DFT results

crystal  space group  system  method  remark  result  expt.
trigonal S6SnTaTi  P3m1, no. 156  ε = +1% along [11-20], all other strain components zero  rVV10  -  D(E) averaged from about 0.2 eV below to about 0.2 eV above EF 0.351 states/eV per atom; ΔE vs. the undeformed cell 0.914 meV per atom; uniaxial stress σ (positive in tension) 1.339 GPa  -
Ga4Al4P5As3  Pmm2  at 2 GPa  r2SCAN  -  a-axis length 3.891 Å; b-axis length 7.783 Å; lattice constant c 10.97 Å; mass density 3.830 g/cm3; average nearest-neighbour interatomic distance 2.367 Å; distance from arsenic to the closest atom in its first coordination shell 2.414 Å  -
CaBeNH  P3m1  -  SevenNet-0 (machine-learned potential)  without LO-TO splitting  top zone-centre optical mode 1334 cm-1  -
trigonal AgCo4Ni3  P3m1, no. 156  under biaxial strain of -0.75% in the (0001) plane  HSEsol  doubtful: the run may have ended in a false, metastable or unconverged electronic or spin state  D(E) averaged from about 0.2 eV below to about 0.2 eV above EF 0.260 states/eV per atom; spin polarization near EF -20.04 %; maximum spin magnetic moment on a single atom 2.146 μ_B  -
cubic Mn3Rh4V  Im-3m, no. 229  -  HISS  -  D(E) averaged from about 0.2 eV below to about 0.2 eV above EF 0.388 states/eV per atom; spin polarization near EF 4.28 %; maximum spin magnetic moment on a single atom 4.239 μ_B  -
orthorhombic B2Ni3  Imma, no. 74  -  SG4  -  D(E) averaged from about 0.2 eV below to about 0.2 eV above EF 0.341 states/eV per atom  -
BeZnTe2  I-42d  -  PBEsol  -  formation enthalpy -0.37 eV atom⁻¹  -
corundum-type Mg4O9Ta2  -  under biaxial strain of +2% in the (11-20) plane, other dimensions fixed  PBEsol  -  average electron effective mass 1.19 m_0  -
orthorhombic Mo2NbSi2V3  Pmm2, no. 25  uniaxial strain ε = +0.5% along [010]  r2SCAN+SOC  -  calculated bandgap energy 0.00 eV  -
Mn5In2Al  I4/mmm  -  HISS  -  calculated bandgap energy 0.00 eV  -
rhombohedral ordered Hg0.6Zn0.4S0.2Te0.8  R3m, no. 160  -  Stillinger-Weber (force field)  -  Voigt–Reuss–Hill shear modulus 15.23 GPa; Young's modulus (Voigt–Reuss–Hill average) 41.30 GPa; single-crystal elastic constant C11 64.25 GPa; single-crystal elastic constant C12 36.80 GPa; single-crystal elastic constant C13 37.04 GPa; single-crystal elastic constant C33 82.12 GPa  -
orthorhombic ordered RbO2I0.25Cl0.75  Imm2, no. 44  uniaxial strain ε = -2% along [010]  HSE06  -  calculated direct band gap 3.101 eV  -
orthorhombic Nb  Cccm, no. 66  -  HSE06  -  V/N 18.3 Å³/atom  Nb (Im-3m): volume 18.56 Å³/atom (diffraction)
hexagonal Ge2Ru6Si  P-62m, no. 189  -  rMS-RPBEl  -  calculated bandgap energy 0.00 eV  -
trigonal Au2Pt7  P-31m, no. 162  -  r2SCAN  -  D(E) averaged from about 0.2 eV below to about 0.2 eV above EF 1.230 states/eV per atom  -
trigonal AlB5N6  P3m1, no. 156  under biaxial strain of -2.4% in the (10-10) plane  r2SCAN  -  calculated bandgap energy 3.94 eV  -
AuBiTe  C2/c  -  HSE12  -  V/N 29.6 Å³/atom  -
Te2O3F2  P-1  +1.2% uniaxial strain along [100]  r2SCAN+D3(BJ)  -  V/N 14.2 Å³/atom  -
MnCo2Al3  P4/mmm  -  HSE06  doubtful: the cell isn't fully relaxed  magnetic moment 0.91 μB per atom  -
trigonal ordered Ga0.75Al0.25Se0.625S0.375  P3m1, no. 156  at 2 GPa  r2SCAN+D3(BJ)  -  calculated direct band gap 1.928 eV  -
hexagonal Al3Au2Hf3Ir  P-62m, no. 189  at 8 GPa  r2SCAN  -  a-axis length 6.591 Å; lattice constant c 4.043 Å; mass density 13.13 g/cm3; average nearest-neighbour interatomic distance 2.614 Å; distance from gold to the closest atom in its first coordination shell 2.560 Å; longest Au bond length in the first coordination shell 2.835 Å  -
triclinic GaSe2  P1, no. 1  -  r2SCAN  -  compression modulus 23 GPa  -
trigonal S2Se4Ti2V  P3m1, no. 156  cell parameters taken from Nb2VS2Se4  r2SCAN+D3(BJ)  -  magnetic moment 0.11 μB per atom  -
tetragonal ReTa4  I4/m, no. 87  at 15 GPa  v2-sregTM  -  calculated bandgap energy 0.00 eV  -
monoclinic Si4VW2Zr  C2/m, no. 12  -  RPA@r2SCAN  doubtful: it includes the strain energy of another functional's geometry  formation enthalpy -0.05 eV atom⁻¹  -
tetragonal Fe3Hf4Mn  P4/mmm, no. 123  -  PET-OMat-S (machine-learned potential)  without LO-TO splitting  top zone-centre optical mode 245 cm-1  -
rhombohedral Ag3BiCsRb2Sb  R3m, no. 160  -  HSE06  -  calculated direct band gap 1.827 eV  -
trigonal Al2Ni7  P-3m1, no. 164  -  EAM (force field)  -  Voigt–Reuss–Hill shear modulus 29.80 GPa; Young's modulus (Voigt–Reuss–Hill average) 82.34 GPa; single-crystal elastic constant C11 204.1 GPa; single-crystal elastic constant C12 86.60 GPa; single-crystal elastic constant C13 59.97 GPa; single-crystal elastic constant C33 221.1 GPa  -
rhombohedral Cr3Cu2S8Ta  R-3m, no. 166  -  r2SCAN  not the ground state  calculated bandgap energy 0.00 eV  -
TiO3  Cmcm  -  r2SCAN+D3(BJ)  -  formation enthalpy -2.36 eV atom⁻¹  -
MnFe5Al6  P4/mmm  -  PBEsol  -  calculated bandgap energy 0.00 eV  -
hexagonal LuV2  P6/mmm, no. 191  cell parameters taken from UV2  PBEsol  -  calculated bandgap energy 0.00 eV  -